{"compound": "LiTaO3", "space_group": "Amm2", "method": "hybrid DFT (HSE06)", "calculated electronic band gap [eV]": 4.17, "measured": "LiTaO3 (R3c): band gap = 4.7 eV"}
{"compound": "AlTiTaO6", "space_group": "P4_2nm", "method": "DFT (PBE)", "effective mass of electrons [m_0]": 1.37}
{"compound": "LiNb2O5", "space_group": "Pmmn", "method": "r2SCAN+rVV10", "near-Fermi-level density of states (DOS, window half-width ≈ 0.4 eV) [states/eV per atom]": 0.105}
{"compound": "ZrWGe2", "space_group": "P-6m2", "method": "DFT (LDA)", "near-Fermi-level density of states (DOS, window half-width ≈ 0.2 eV) [states/eV per atom]": 0.858, "average Fermi velocity [10⁵ m/s]": 3.883}
{"compound": "Cu3Au-type Pt3In", "method": "DFT (PBE)", "polycrystalline shear modulus in the Voigt-Reuss-Hill approximation [GPa]": 64.65, "E_Hill [GPa]": 174.9, "elastic stiffness constant C11 [GPa]": 257.7, "elastic stiffness constant C12 [GPa]": 167.3, "elastic stiffness constant C44 [GPa]": 82.16, "direction-averaged Drude plasma frequency [eV]": 4.767}
{"compound": "NaLiY2S4", "space_group": "P-1", "system": "C2/m order", "method": "hybrid DFT (HSE06)", "calculated electronic band gap [eV]": 3.13}
{"compound": "MgTaNbO6", "space_group": "P-421m", "system": "-1.2% biaxial strain in the (001) plane", "method": "DFT (PBEsol)", "cell volume per atom [Å3/atom]": 11.2}
{"compound": "In4GaAlP6", "space_group": "Pm", "system": "+3% uniaxial strain along [100]", "method": "HSE06@PBE", "calculated direct gap E_g,dir [eV]": 1.343}
{"compound": "AsNbO4", "space_group": "P-4m2", "method": "DFT (PBEsol)", "calculated density [g/cm³]": 5.939, "mean nearest-neighbour distance [Å]": 2.011, "unit-cell edge length a [Å]": 3.496, "lattice constant c [Å]": 5.305, "mean distance d_avg of the 4 nearest atoms from the As site [Å]": 2.065}
{"compound": "TiSSe", "space_group": "P2_1/m", "method": "PBE+D3(BJ)", "formation enthalpy [eV atom⁻¹]": -1.28}
{"compound": "In7P6As", "space_group": "R3m", "system": "+1.6% biaxial strain in the (0001) plane, other dimensions held", "method": "GFN1-xTB (tight binding)", "E(ε) − E(0) [meV atom⁻¹]": 6.182, "mean in-plane stress σ_∥ (positive = tensile) [GPa]": 2.236}
{"compound": "Bi3SbTe6", "space_group": "Cm", "system": "+2% biaxial strain in the (100) plane", "method": "PBE+D3(BJ)", "longest Bi–neighbour distance in the first coordination sphere [Å]": 3.256, "ε_⊥ (normal to the (100) plane) [%]": -2.209}
{"compound": "SnSiO4", "space_group": "C2", "method": "HSE06@PBE", "calculated electronic band gap [eV]": 4.82}
{"compound": "CoPdSi4", "space_group": "P4/mmm", "method": "PET-OMat-S (machine-learned potential)", "remark": "without LO-TO splitting", "maximum zone-center phonon frequency (no LO-TO splitting) [cm^-1]": 365}
{"compound": "LiZr2NiIn", "space_group": "Cmmm", "system": "+1% biaxial strain in the (001) plane", "method": "DFT (LDA)", "near-Fermi-level density of states (DOS, window half-width ≈ 0.2 eV) [states/eV per atom]": 0.827, "E(ε) − E(0) [meV atom⁻¹]": 0.942, "mean in-plane stress σ_∥ (positive = tensile) [GPa]": 0.871}
{"compound": "CrTiHfN3", "space_group": "Imm2", "system": "-1% biaxial strain in the (001) plane", "method": "DFT (PBEsol)", "magnetic moment per atom [μB per atom]": 0.33}
{"compound": "barium aluminum tantalate", "space_group": "Fm-3m", "method": "SevenNet-l3i5 (machine-learned potential)", "cell volume per atom [Å3/atom]": 13.1}
{"compound": "InPS4", "space_group": "I-4", "system": "+1.5% biaxial strain in the (100) plane, other dimensions held", "method": "DFT (PBEsol)", "static ε_r": 9.4}
{"compound": "TlVW2O8", "space_group": "Imma", "method": "DFT (r2SCAN)", "magnetic moment per atom [μB per atom]": 0.00}
{"compound": "Ge3Sn3N8", "space_group": "Cc", "method": "DFT (r2SCAN)", "remark": "doubtful", "hole conductivity effective mass (directional harmonic mean) [m_0]": 1.597}
{"compound": "K4Br3Cl", "space_group": "Im-3m", "method": "DFT (PBEsol)", "cell volume per atom [Å3/atom]": 29.4}
{"compound": "YBaCuMnO5", "space_group": "P4mm", "method": "DFT (r2SCAN)", "magnetic moment per atom [μB per atom]": 0.42}
{"compound": "GeSi2N4", "space_group": "Pm", "system": "+0.5% biaxial strain in the (100) plane", "method": "GFN1-xTB (tight binding)", "cell volume per atom [Å3/atom]": 11.9}
{"compound": "W2Mo2S7Se", "space_group": "Pm", "method": "PBE+D3(BJ)", "hole conductivity effective mass (directional harmonic mean) [m_0]": 0.716}
{"compound": "tetragonal La2CoO4", "space_group": "I4/mmm", "method": "DFT (PBE)", "magnetic moment per atom [μB per atom]": 0.23}
{"compound": "SrMnBi2", "space_group": "I-4m2", "system": "+1.5% uniaxial strain along [110]", "method": "B3LYP", "magnetic moment per atom [μB per atom]": 0.00}
{"compound": "Hf2Ti2AlN5", "space_group": "Imm2", "method": "MACE-MPA-0 (machine-learned potential)", "polycrystalline shear modulus in the Voigt-Reuss-Hill approximation [GPa]": 138.2, "E_Hill [GPa]": 351.9, "Poisson's ratio (Voigt–Reuss–Hill average)": 0.273, "polycrystalline longitudinal elastic wave velocity v_l [km/s]": 7.102, "aggregate shear-wave velocity V_S [km/s]": 3.966, "θ_D^el [K]": 602.4}
{"compound": "HgLi3", "space_group": "I4/mmm", "method": "DFT (PBE)", "remark": "doubtful", "near-Fermi-level density of states (DOS, window half-width ≈ 0.2 eV) [states/eV per atom]": 0.430}
{"compound": "rock salt cesium iodide", "method": "PBE+D3", "cell volume per atom [Å3/atom]": 61.6, "measured": "CsI (Pm-3m): volume = 47.62 Å³/atom (diffraction)"}
{"compound": "MoSSe", "space_group": "P6_3mc", "method": "HSE06@PBE", "calculated direct gap E_g,dir [eV]": 2.092}
{"compound": "Ga3Al2P2As3", "space_group": "Imm2", "method": "DFT (PBE)", "hole conductivity effective mass (directional harmonic mean) [m_0]": 0.203}
{"compound": "ferroelectric lithium niobate", "space_group": "R3c", "method": "DFT (r2SCAN)", "calculated electronic band gap [eV]": 3.88, "measured": "optical gap = 3.78 eV (single crystal, indirect, non-reduced crystal, optical absorption)"}